DFT results

* Ag2ZnIn (R3m): PBEsol+D3 electronic density of states near the Fermi level (within about 0.2 eV) 0.328 states/eV per atom, mean Fermi velocity ⟨v_F⟩ 10.93 10⁵ m/s
* PdAg7 (Fm-3m): PBEsol+DMFT largest long-lived d-shell local moment in the paramagnetic state 0.003 μ_B, maximum equal-time d-shell moment 0.536 μ_B, effective mass enhancement 1.002
* Y2O2Se (P-3m1): PBEsol on HSE06 bands + SOC direction-averaged μ_e at 300 K 48.62 cm² V⁻¹ s⁻¹, μ_e in the basal plane at 300 K 51.68 cm² V⁻¹ s⁻¹, c-axis electron mobility at 300 K 42.49 cm² V⁻¹ s⁻¹, average electron mobility in the strained plane at 300 K 51.68 cm² V⁻¹ s⁻¹, electron mobility μ_e normal to the strain plane at 300 K 42.49 cm² V⁻¹ s⁻¹, 300 K hole mobility μ_p, avg. over crystal directions 31.68 cm² V⁻¹ s⁻¹
* TiTa2N (P4/nmm): HSE06 electronic density of states near the Fermi level (within about 0.2 eV) 0.377 states/eV per atom
* BaCa5HfO8 (Immm): HSE06 average volume per atom 15.5 Å3/atom
* KLiCdS2 (P3m1): MS1 ΔE_f -1.12 eV atom⁻¹
* YNbO4 (C2/m): GAM (remark: doubtful: it includes the strain energy of another functional's geometry) ΔE_f -2.71 eV atom⁻¹
* hexagonal diamond Si (P6_3/mmc), -1.5% (10-10) biaxial strain: r²SCAN cell parameter along the c axis 6.240 Å, calculated density 2.373 g/cm3, average nearest-neighbor distance 2.331 Å, shortest bond length from Si to its first coordination sphere 2.331 Å, longest Si bond length in the first coordination shell 2.345 Å, strain along the (10-10) plane normal 0.698 %; vs observed: unstrained Si (Si(IV), hexagonal hP4, P63/mmc): a = 3.8, c = 6.28 Å (293 K, metastable phase); unstrained Si (α): density = 2.33 g/cm³ (298 K)
* Sc2S3 (P21/m): r²SCAN+D3(BJ)-ATM ΔE_f -2.25 eV atom⁻¹; vs observed: Sc2S3 (Fddd): formation enthalpy = -1171.5 kJ/mol (298 K)
* CsBaN3O6 (R3): r²SCAN effective mass of electrons 5.85 mₑ
* NiInSn (Ima2): LDA average volume per atom 17.6 Å3/atom
* ordered MgSe0.5Te0.5 (P4/mmm): TASK effective mass of electrons 0.29 mₑ
* AgIn2Sn (P4mm): HSE06 (remark: doubtful) mean Fermi velocity ⟨v_F⟩ 10.19 10⁵ m/s
* InGeSn4Te6 (C2/m): PET-OMat-S (machine-learned potential) bulk elastic modulus 38 GPa
* YNiB2 (Amm2): HSE06 ΔE_f -0.33 eV atom⁻¹
* BaYF5 (P4/mmm), -0.75% (001) biaxial strain: r²SCAN average volume per atom 14.0 Å3/atom
* Sc2GaN3 (P2/m), same cell size and shape as Sc2AlN3: HSEsol calculated min. direct gap 1.570 eV
* BaZrO3 (P6_3/mmc): rigid-ion Morse (force field) average volume per atom 15.6 Å3/atom; vs observed: BaZrO3 (Pm-3m): volume = 14.73 Å³/atom (diffraction)
* Hf2CrMn3 (R-3m), uniaxially strained by +1.5% along [1-100]: PBEsol calculated band gap 0.00 eV
* gamma-GeSe (P63mc): rVV10 (remark: without LO-TO splitting) ω_max(Γ) 240 1/cm; vs observed: highest zone-centre phonon = 269 cm⁻¹ (gamma, hexagonal layered, Raman spectroscopy)
* Gd6Ga2CO (Fm-3m): r²SCAN ΔE_f -1.03 eV atom⁻¹
* GaAl2B2Sb5 (R3m), uniaxially strained by -1% along [0001]: AM05 strain energy E_s 1.022 meV/atom, applied uniaxial stress (σ > 0 for tension) -1.322 GPa
* Hf2Mn3Ir (R-3m), -3% (11-20) biaxial strain: optPBE-vdW (remark: not the ground state) calculated band gap 0.00 eV
* Ba4RhAsBrCl (P2/m), uniaxially strained by -1% along [010]: SevenNet-0 (machine-learned potential) average volume per atom 36.6 Å3/atom
* ordered W0.5Mo0.5S1.5Se0.5 (P3m1), uniaxially strained by +2.4% along [0001]: GFN1-xTB (tight binding) (remark: doubtful: it relaxed to a cell whose proportions differ from the given one's by over 8%; without LO-TO splitting) ω_max(Γ) 420 1/cm
* B-Ta2O5 (C2/c): optB86b-vdW calculated min. direct gap 3.381 eV; vs observed: Ta2O5 (Amm2): band gap = 4.0 eV (powder, diffuse reflectance)
* Mo4RuAlN2 (P-6m2): HSE06 calculated band gap 0.00 eV
* Ba2NbSnO6 (P4/mmm): PBEsol elastic constant C33 231.6 GPa, elastic constant C44 73.93 GPa, Poisson's ratio (Hill) 0.209, polycrystalline longitudinal sound velocity 5.697 km/s, transverse wave speed c_T in a polycrystalline solid 3.454 km/s, Debye temperature (elastic) 470.2 K
* MgCdPb2Sb4 (I-4): SevenNet-l3i5 (machine-learned potential) ΔE_f -0.03 eV atom⁻¹
* LaPtNiZn (R3m): PBEsol bulk resistivity at room temperature 22.0 μΩ-cm
* LaLi4In (Cmmm): PBEsol electronic density of states near the Fermi level (within about 0.2 eV) 0.621 states/eV per atom, G_VRH 16.39 GPa, polycrystalline Young's modulus (Hill) 41.35 GPa, direction-averaged Drude plasma frequency 3.572 eV, (ρλ)_avg over directions 17.20 10⁻¹⁶ Ω m², Poisson's ratio (Hill) 0.262
* Heusler ZrPd2Al (Fm-3m), +2% (001) biaxial strain: HSE06 (remark: without LO-TO splitting) ω_max(Γ) 259 1/cm